{"compound": "Ta2W3Ni", "space_group": "R-3m", "method": "r²SCAN", "remark": "doubtful", "300 K lattice-scattering resistivity in the basal plane [μΩ·cm]": 73.51, "300 K lattice-scattering resistivity along c [μΩ·cm]": 114.5, "dimensionless electron–phonon coupling λel-ph": 1.030, "electronic MFP λe (T = 300 K) [nm]": 1.273}
{"compound": "Al5CuW2", "space_group": "P4/mmm", "method": "GGA-PBEsol", "remark": "doubtful", "300 K lattice-scattering resistivity in the basal plane [μΩ·cm]": 33.94, "300 K lattice-scattering resistivity along c [μΩ·cm]": 16.21, "dimensionless electron–phonon coupling λel-ph": 0.126, "electronic MFP λe (T = 300 K) [nm]": 27.05}
{"compound": "Al4CuMo", "space_group": "P4/mmm", "method": "r²SCAN", "300 K lattice-scattering resistivity in the basal plane [μΩ·cm]": 23.37, "300 K lattice-scattering resistivity along c [μΩ·cm]": 23.51, "dimensionless electron–phonon coupling λel-ph": 0.404, "electronic MFP λe (T = 300 K) [nm]": 6.863}
{"compound": "VWZr", "space_group": "P4/nmm", "method": "r²SCAN", "300 K lattice-scattering resistivity in the basal plane [μΩ·cm]": 41.72, "300 K lattice-scattering resistivity along c [μΩ·cm]": 83.35, "dimensionless electron–phonon coupling λel-ph": 1.128, "electronic MFP λe (T = 300 K) [nm]": 2.154}
{"compound": "AlB4Mg", "space_group": "P6/mmm", "system": "1 + 1 superlattice", "method": "GGA-PBEsol", "remark": "doubtful", "300 K lattice-scattering resistivity in the basal plane [μΩ·cm]": 3.317, "300 K lattice-scattering resistivity along c [μΩ·cm]": 4.841, "dimensionless electron–phonon coupling λel-ph": 0.250}
{"compound": "PtSbSr", "space_group": "P63/mmc", "method": "r²SCAN", "remark": "doubtful", "300 K lattice-scattering resistivity in the basal plane [μΩ·cm]": 33.90, "300 K lattice-scattering resistivity along c [μΩ·cm]": 307.8, "dimensionless electron–phonon coupling λel-ph": 0.767}
{"compound": "O2PdRh", "space_group": "R-3m", "method": "r²SCAN", "300 K lattice-scattering resistivity in the basal plane [μΩ·cm]": 9.055, "300 K lattice-scattering resistivity along c [μΩ·cm]": 2621, "dimensionless electron–phonon coupling λel-ph": 0.124, "electronic MFP λe (T = 300 K) [nm]": 19.88, "experiment": "resistivity 10 μΩ cm (in the basal plane, 300 K, ion-beam-patterned bar)"}
{"compound": "Al2SiTi", "space_group": "I-4m2", "method": "r²SCAN", "remark": "doubtful", "300 K lattice-scattering resistivity in the basal plane [μΩ·cm]": 27.78, "300 K lattice-scattering resistivity along c [μΩ·cm]": 65.11, "dimensionless electron–phonon coupling λel-ph": 0.123, "electronic MFP λe (T = 300 K) [nm]": 18.31}
{"compound": "CHf2S", "space_group": "R3m", "method": "r²SCAN", "remark": "doubtful", "300 K lattice-scattering resistivity in the basal plane [μΩ·cm]": 29.90, "300 K lattice-scattering resistivity along c [μΩ·cm]": 62.54, "dimensionless electron–phonon coupling λel-ph": 0.105, "electronic MFP λe (T = 300 K) [nm]": 26.10}
{"compound": "AlGe2MgY", "space_group": "P3m1", "method": "GGA-PBEsol", "300 K lattice-scattering resistivity in the basal plane [μΩ·cm]": 30.55, "300 K lattice-scattering resistivity along c [μΩ·cm]": 61.09, "dimensionless electron–phonon coupling λel-ph": 0.204, "electronic MFP λe (T = 300 K) [nm]": 13.30}
{"compound": "Co3NiSi4", "space_group": "R3", "method": "r²SCAN", "300 K lattice-scattering resistivity in the basal plane [μΩ·cm]": 24.56, "300 K lattice-scattering resistivity along c [μΩ·cm]": 41.78, "dimensionless electron–phonon coupling λel-ph": 0.279, "electronic MFP λe (T = 300 K) [nm]": 6.292}
{"compound": "Rh3CuAl4", "space_group": "P4/mmm", "method": "r²SCAN", "300 K lattice-scattering resistivity in the basal plane [μΩ·cm]": 6.008, "300 K lattice-scattering resistivity along c [μΩ·cm]": 5.759, "dimensionless electron–phonon coupling λel-ph": 0.130, "electronic MFP λe (T = 300 K) [nm]": 41.03}
{"compound": "Hf3ZrV2N6", "space_group": "P-6m2", "system": "on the lattice of Hf3ZrNb2N6", "method": "GGA-PBEsol", "300 K lattice-scattering resistivity in the basal plane [μΩ·cm]": 121.0, "300 K lattice-scattering resistivity along c [μΩ·cm]": 102.8, "dimensionless electron–phonon coupling λel-ph": 0.872, "electronic MFP λe (T = 300 K) [nm]": 1.552}
{"compound": "AlBaCu2", "space_group": "R-3m", "method": "r²SCAN", "300 K lattice-scattering resistivity in the basal plane [μΩ·cm]": 12.35, "300 K lattice-scattering resistivity along c [μΩ·cm]": 96.05, "dimensionless electron–phonon coupling λel-ph": 0.432, "electronic MFP λe (T = 300 K) [nm]": 8.116}
{"compound": "Al3Cu3NbTi", "space_group": "P4mm", "method": "r²SCAN", "300 K lattice-scattering resistivity in the basal plane [μΩ·cm]": 60.60, "300 K lattice-scattering resistivity along c [μΩ·cm]": 80.29, "dimensionless electron–phonon coupling λel-ph": 0.658, "electronic MFP λe (T = 300 K) [nm]": 2.623}
{"compound": "AuPdPtTa", "space_group": "I-4m2", "method": "r²SCAN", "300 K lattice-scattering resistivity in the basal plane [μΩ·cm]": 36.58, "300 K lattice-scattering resistivity along c [μΩ·cm]": 88.51, "dimensionless electron–phonon coupling λel-ph": 0.509, "electronic MFP λe (T = 300 K) [nm]": 4.308}
{"compound": "PtRhTaZn", "space_group": "I-4m2", "method": "r²SCAN", "300 K lattice-scattering resistivity in the basal plane [μΩ·cm]": 40.99, "300 K lattice-scattering resistivity along c [μΩ·cm]": 14.01, "dimensionless electron–phonon coupling λel-ph": 0.178, "electronic MFP λe (T = 300 K) [nm]": 18.18}
{"compound": "CaGe3Ir", "space_group": "I4mm", "method": "r²SCAN", "300 K lattice-scattering resistivity in the basal plane [μΩ·cm]": 37.75, "300 K lattice-scattering resistivity along c [μΩ·cm]": 23.91, "dimensionless electron–phonon coupling λel-ph": 0.492, "electronic MFP λe (T = 300 K) [nm]": 6.830}
{"compound": "AgSb2", "space_group": "P-3m1", "method": "r²SCAN", "300 K lattice-scattering resistivity in the basal plane [μΩ·cm]": 14.74, "300 K lattice-scattering resistivity along c [μΩ·cm]": 17.52, "dimensionless electron–phonon coupling λel-ph": 0.661, "electronic MFP λe (T = 300 K) [nm]": 7.797}
{"compound": "Al6ScTi", "space_group": "P4/mmm", "method": "r²SCAN", "300 K lattice-scattering resistivity in the basal plane [μΩ·cm]": 11.20, "300 K lattice-scattering resistivity along c [μΩ·cm]": 10.80, "dimensionless electron–phonon coupling λel-ph": 0.266, "electronic MFP λe (T = 300 K) [nm]": 14.46}
{"compound": "RuTaW4", "space_group": "P-3m1", "method": "r²SCAN", "300 K lattice-scattering resistivity in the basal plane [μΩ·cm]": 46.22, "300 K lattice-scattering resistivity along c [μΩ·cm]": 31.76, "dimensionless electron–phonon coupling λel-ph": 0.993, "electronic MFP λe (T = 300 K) [nm]": 4.478}
{"compound": "SrAuSn", "space_group": "P63/mmc", "system": "on the lattice of BaAuSn", "method": "r²SCAN", "remark": "doubtful", "300 K lattice-scattering resistivity in the basal plane [μΩ·cm]": 75.32, "300 K lattice-scattering resistivity along c [μΩ·cm]": 533.2, "dimensionless electron–phonon coupling λel-ph": 1.263}
{"compound": "Pt2CuZn5", "space_group": "I4/mmm", "method": "r²SCAN", "300 K lattice-scattering resistivity in the basal plane [μΩ·cm]": 10.49, "300 K lattice-scattering resistivity along c [μΩ·cm]": 8.555, "dimensionless electron–phonon coupling λel-ph": 0.418, "electronic MFP λe (T = 300 K) [nm]": 9.842}
{"compound": "beta-Nb2C", "space_group": "P-31m", "method": "GGA-PBEsol", "300 K lattice-scattering resistivity in the basal plane [μΩ·cm]": 37.78, "300 K lattice-scattering resistivity along c [μΩ·cm]": 29.10, "dimensionless electron–phonon coupling λel-ph": 0.291, "electronic MFP λe (T = 300 K) [nm]": 6.399, "experiment": "Nb2C (hcp, P63/mmc): resistivity 65 μΩ cm (298 K)"}